Calculated properties

- GaAl4P5 (No. 44), +1% uniaxial strain along [010], other dimensions held: DFT (r2SCAN) calculated band gap 1.86 eV
- zinc-blende AlP (F-43m): DFT (PBEsol) mean atomic volume 20.5 A^3/atom
- infinite-layer CaCoO2 (No. 123), -0.8% uniaxial strain along [100]: DFT (PBE) lattice constant c 3.241 Å, density ρ 4.623 g/cm^3, mean nearest-neighbour distance 2.049 Å, shortest center-to-vertex distance in the Ca coordination polyhedron 2.492 Å, maximum distance from Ca to its first-shell neighbors 2.510 Å, average transverse strain 0.285 %
- yttrium tantalate (No. 115): WC (remark: doubtful) electron effective mass 0.64 m_0
- YGe2NbO8 (No. 82), -1% uniaxial strain along [100]: DFT (PBEsol) (remark: doubtful) hole effective mass (harmonic mean over directions) 1.431 m_0
- SnSSe (No. 187), on the lattice of WSSe: revPBE N(E) within ~0.2 eV of EF 0.461 states/eV per atom
- Be2Zn2S3Se (No. 156): DFT (PBE) mean atomic volume 18.1 A^3/atom
- ScMn6Ge6 (No. 191), +1% uniaxial strain along [1-100]: DFT (PBE) N(E) within ~0.4 eV of EF 0.531 states/eV per atom, spin polarisation in the vicinity of the Fermi level 5.47 %, largest atomic spin magnetic moment 2.060 Bohr magnetons, elastic strain energy 1.077 meV per atom, longitudinal stress in uniaxial tension (+) or compression (−) 2.410 GPa [experiment: ScMn6Ge6 (P6/mmm): ordered moment = 2.12 μB (for Mn, at 1.5 K, by neutron diffraction, on a powder)]